First-principles data

trigonal Zn$_{4}$GeSiO$_{8}$ in P3m1; GGA-PBEsol; static dielectric constant ε$_{0}$ 13.2
kyawthuite (BiSbO$_{4}$), +2% isotropic strain within the (001) plane; GGA-PBEsol; static dielectric constant ε$_{0}$ 22.8; vs expt.: unstrained BiSbO4 (C2/c): static permittivity = 19.3 (powder, microwave dielectric measurement)
wurtzite BN, uniaxial ε_[1$\bar{1}$00] = +2.4%, ε$_{⊥}$ = 0; GGA-PBE; static dielectric constant ε$_{0}$ 7.0; vs expt.: unstrained BN (phase not stated): static permittivity = 7.1
trigonal MgZnO$_{2}$ in P3m1, +1.5% isotropic strain within the (0001) plane; LDA; static dielectric constant ε$_{0}$ 7.7
rhombohedral ZnCl$_{2}$ in R$\bar{3}$m; PBE+D3(BJ); static dielectric constant ε$_{0}$ 9.4
orthorhombic Nb$_{2}$O$_{5}$ in Pmmn; GGA-PBEsol; static dielectric constant ε$_{0}$ 25.7; vs expt.: Nb2O5 (amorphous): static permittivity = 41.4 (ac value)
CaCd2P2 in P-3m1, +1.6% uniaxial strain along [11-20]; GGA-PBEsol (remark: doubtful); static dielectric constant ε$_{0}$ 22.5
rock-salt ZnO in Fm$\bar{3}$m; GGA-PBE; static dielectric constant ε$_{0}$ 30.3; vs expt.: ZnO (hexagonal, P63mc): static permittivity = 8.2
tetragonal HfO$_{2}$ in P4$_{2}$/nmc; GGA-PBE; static dielectric constant ε$_{0}$ 135.5; vs expt.: HfO2 (phase not stated): static permittivity = 25 (298 K)
4H-ZnS, +0.75% isotropic strain within the (0001) plane; GGA-PBEsol; static dielectric constant ε$_{0}$ 9.1; vs expt.: unstrained ZnS (cubic, F-43m): static permittivity = 8.32
α-quartz GeO2 in P3121; LDA; static dielectric constant ε$_{0}$ 6.5; vs expt.: GeO2 (P42/mnm): static permittivity = 14.5 (single crystal, in the basal plane, infrared reflectance)
tetragonal GaAlN$_{2}$ in P4/mmm, -2% axial strain in the [001] direction; GGA-PBE; static dielectric constant ε$_{0}$ 36.9
tetragonal ScGaAlN$_{3}$ in I4mm, -3% equibiaxial strain in (001), other strain components zero; GGA-PBEsol (remark: doubtful); static dielectric constant ε$_{0}$ 43.2
Al5InN6 in P31m; GGA-PBEsol; static dielectric constant ε$_{0}$ 9.4
tetragonal Sr$_{2}$SnTiO$_{6}$ in I4/m, -1.5% equibiaxial strain in (100), other strain components zero; GGA-PBEsol; static dielectric constant ε$_{0}$ 26.8
trigonal MgCdSSe in P3m1, +3.6% axial strain in the [11$\bar{2}$0] direction; GGA-PBEsol; static dielectric constant ε$_{0}$ 8.5
trigonal AlBN$_{2}$ in P3m1, -1% isotropic strain within the (0001) plane; GGA-PBEsol; static dielectric constant ε$_{0}$ 10.0
HfZrO4 in P-4m2; r²SCAN (remark: doubtful: two programs disagree under PBEsol); static dielectric constant ε$_{0}$ 74.8; vs expt.: Hf0.5Zr0.5O2 (alloy, mixed orthorhombic/tetragonal): static permittivity = 36 (298 K, 10 nm ALD film, oxygen-rich (10 s ozone dose), 1 kHz, zero bias, small-signal capacitance)
α-cristobalite SiO2 in P41212; GGA-PBE; static dielectric constant ε$_{0}$ 4.1; vs expt.: static permittivity = 3.81 (cristobalite, ceramic, microwave frequency)
orthorhombic TiGeO$_{4}$ in Cmmm; GGA-PBEsol (remark: doubtful); static dielectric constant ε$_{0}$ 65.2
rhombohedral Li$_{2}$TaNbO$_{6}$ in R3, under 8 GPa; GGA-PBEsol; static dielectric constant ε$_{0}$ 35.3
cubic perovskite CsCdF3 in Pm-3m; GGA-PBE; static dielectric constant ε$_{0}$ 9.9
monoclinic GeSiN$_{2}$O in Cm, -0.75% isotropic strain within the (100) plane; GGA-PBEsol; static dielectric constant ε$_{0}$ 6.9
rhombohedral CuAlTi$_{2}$O$_{6}$ in R3, +2.4% isotropic strain within the (0001) plane; r2SCAN+D3(BJ) (remark: doubtful); static dielectric constant ε$_{0}$ 29.5
cubic Na$_{2}$S, +1% equibiaxial strain in (001), other strain components zero; GGA-PBE; static dielectric constant ε$_{0}$ 7.2; vs expt.: unstrained Na2S (Fm-3m): static permittivity = 5
cubic K$_{2}$BiNbO$_{6}$ in Fm$\bar{3}$m, keeping the K$_{2}$TaNbO$_{6}$ lattice; GGA-PBE (remark: doubtful); static dielectric constant ε$_{0}$ 27.0
hexagonal KSrCO$_{3}$F in P$\bar{6}$m2; GGA-PBEsol; static dielectric constant ε$_{0}$ 13.2
SnGeO4 in I41/a; GGA-PBEsol (remark: doubtful); static dielectric constant ε$_{0}$ 20.8
hexagonal Ge$_{3}$Hf$_{3}$N$_{8}$ in P$\bar{6}$; GGA-PBE; static dielectric constant ε$_{0}$ 10.8
tetragonal zircon BiVO$_{4}$ in I4$_{1}$/amd, +1.2% axial strain in the [110] direction; GGA-PBE; static dielectric constant ε$_{0}$ 50.9; vs expt.: unstrained BiVO4 (C2/c): static permittivity = 68 (polycrystal, microwave measurement at 5 GHz)
orthorhombic CsO in Immm, uniaxial ε_[001] = +3%, ε$_{⊥}$ = 0; GGA-PBEsol; static dielectric constant ε$_{0}$ 8.0
Sn3SiO8 in Cmmm, +1% uniaxial strain along [001]; GGA-PBE (remark: doubtful); static dielectric constant ε$_{0}$ 14.1